Simulation summary

## Cu2TiS3 (space group C2/m, no. 12)
PET-OMAD-S (machine-learned potential) results
mean atomic volume: 16.4 Å^3/atom

## AgPdAu6 (space group I4/mmm, no. 139)
hybrid DFT (HSE06) results
softest optical mode frequency at q = 0 (negative if unstable): 58.80 cm⁻¹

## KHSe (space group Ama2)
PET-MAD-S 1.6 (machine-learned potential) results
remark: doubtful: it relaxed to a cell whose proportions differ from the given one's by over 8%
softest optical mode frequency at q = 0 (negative if unstable): 33.16 cm⁻¹

## Zn6S3Se2Te (space group P-4m2, no. 115)
DFT (PBEsol) results
remark: doubtful
average ε∞: 7.112
mean κ_lat (T = 300 K): 12.23 W m-1 K-1
in-plane (⊥ c) lattice thermal conductivity at room temperature: 13.47 W m-1 K-1
lattice thermal conductivity parallel to c (300 K): 9.751 W m-1 K-1
average lattice thermal conductivity of the isotopically pure crystal at room temperature: 12.71 W m-1 K-1
orientationally averaged refractive index in the long-wavelength limit: 2.667

## W4Mo (space group Fmmm, no. 69), +0.8% [010] uniaxial strain
PET-OMAD-S (machine-learned potential) results
mean atomic volume: 15.7 Å^3/atom

## Ta2C (space group R-3m, no. 166)
DFT (r2SCAN) results
mean atomic volume: 14.0 Å^3/atom
expt.: Ta2C (P-3m1): volume = 13.77 Å³/atom (293 K, diffraction)

## BaBiO2I (space group Cmcm, no. 63)
DFT (r2SCAN) results
Γ-point frequency of the computational cell's topmost phonon branch: 528.3 cm⁻¹

## Ga2Al2TeS3Se2 (space group P1, no. 1)
DFT (PBEsol) results
formation energy: -0.69 eV per atom

## O1-NiO2 (space group P-3m1), -0.75% uniaxial strain along [1-100]
rev-vdW-DF2 results
remark: without LO-TO splitting
top zone-centre optical mode: 637 cm⁻¹

## Li2ZrCl6 (space group R-3, no. 148)
rVV10 results
elastic stiffness coefficient c13: 7.44 GPa
elastic stiffness coefficient c33: 28.31 GPa
elastic stiffness coefficient c44: 6.01 GPa
Voigt-Reuss-Hill Poisson ratio ν_VRH: 0.271

## KTaO3 (space group Cmmm, no. 65)
DFT (PBEsol) results
average ε∞: 4.824
orientationally averaged refractive index in the long-wavelength limit: 2.196
expt.: KTaO3 (Pm-3m): electronic permittivity = 4.3 (single crystal, infrared reflectivity), refractive index = 2.2425 (at 589 nm)

## ScPt2Zn3 (space group P6/mmm), +0.5% biaxial strain in the (0001) plane
DFT (r2SCAN) results
electronic density of states near the Fermi level (within about 0.2 eV): 0.532 states/eV per atom
strain energy: 0.610 meV atom⁻¹
average in-plane normal stress (+ tensile, − compressive): 1.145 GPa

## AlGeO3 (space group P-31m, no. 162)
LAK results
remark: doubtful: it includes the strain energy of another functional's geometry
formation energy: -2.53 eV per atom

## TaCoRh (space group C2/m, no. 12), (001) plane strained biaxially by -1%
DFT (r2SCAN) results
calculated VBM–CBM gap: 0.00 eV

## CdInGaTe2S2 (space group P1, no. 1)
DFT (r2SCAN) results
total (electronic + ionic) dielectric constant: 10.6

## Mg2CdZnSe2S2 (space group C2, no. 5)
DFT (PBEsol) results
total (electronic + ionic) dielectric constant: 8.4